HfZrSe2Te2 in P-3m1 by rev-vdW-DF2 → mean atomic volume 27.3 Å^3/atom
Mg2RuH6 in Fm-3m, #225, at 3 GPa by r²SCAN → mean atomic volume 7.7 Å^3/atom
Sc4SnSe3 in Cmmm, #65, under biaxial strain of -0.75% in the (010) plane by HSE → mean atomic volume 21.2 Å^3/atom
Sc2Co9Ga in P4/mmm by GGA-PBEsol → mean atomic volume 11.9 Å^3/atom
BaSrTi2O6 in P4mm, +0.8% biaxial strain in the (001) plane by PET-MAD-S 1.6 (machine-learned potential) → mean atomic volume 12.5 Å^3/atom
MgNa2SnTe4 in I-4 by r²SCAN (remark: doubtful: it relaxed to a cell whose proportions differ from the given one's by over 8%) → mean atomic volume 37.6 Å^3/atom
C10F4N4S4 in P2_1/c, #14 by r2SCAN+D3(BJ) → mean atomic volume 14.2 Å^3/atom
CdHfN2 in I41/amd by r²SCAN → mean atomic volume 12.7 Å^3/atom
YCu2GeP in I4mm by GGA-PBEsol → mean atomic volume 15.6 Å^3/atom
Cd3ZnS2Se2 in P3m1, #156 by LAK → mean atomic volume 26.8 Å^3/atom
ZnHfNbC in P2/m, #10 by MACE-MPA-0 (machine-learned potential) → mean atomic volume 15.6 Å^3/atom
Bi2Se3 in P-42_1c, #114 by r²SCAN → mean atomic volume 33.7 Å^3/atom [measured: Bi2Se3 (R-3m): volume 28.38 Å³/atom (diffraction)]
SnIn2Se2Te2 in Imm2 by r²SCAN → mean atomic volume 29.3 Å^3/atom
Ag3TlGa2S6 in I-4 by PET-OMAD-S (machine-learned potential) → mean atomic volume 22.2 Å^3/atom
C10H8N2 in P21/c, +3% uniaxial strain along [001] by HSE06+D3 → mean atomic volume 10.6 Å^3/atom [measured: unstrained C10H8N2 (P21/c): volume 10.67 Å³/atom (100 K, diffraction)]
Cu2AuGaSe4 in I-42m, #121 by GGA-PBEsol → mean atomic volume 22.0 Å^3/atom
B2Al4N3As3 in P3m1, #156 by GGA-PBEsol → mean atomic volume 13.3 Å^3/atom
stannite Cu2ZnSnS4, +2.25% [110] uniaxial strain by r²SCAN → mean atomic volume 20.0 Å^3/atom [measured: unstrained Cu2ZnSnS4 (I-4): volume 20.02 Å³/atom (293 K, diffraction)]
AgCu2S2O10 in C2/m, #12, at 5 GPa by PET-OMAD-S (machine-learned potential) (remark: doubtful: a label or description may not fit the structure that was computed) → mean atomic volume 11.0 Å^3/atom
Pb3BiO6 in R-3, #148 by GGA-PBEsol → mean atomic volume 15.8 Å^3/atom
W4Ru2CoCu in Amm2, #38 by r²SCAN → mean atomic volume 14.1 Å^3/atom
Ba4Mg3Cu in P4/mmm, #123 by PET-OMAD-S (machine-learned potential) → mean atomic volume 35.9 Å^3/atom
In3Ga3N3PAs2 in P1, #1, at 1.5 GPa by SevenNet-l3i5 (machine-learned potential) → mean atomic volume 18.5 Å^3/atom
C8H6N2O2S4 in P-1, #2 by r2SCAN+rVV10 → mean atomic volume 12.0 Å^3/atom [measured: volume 12.81 Å³/atom (298 K, diffraction)]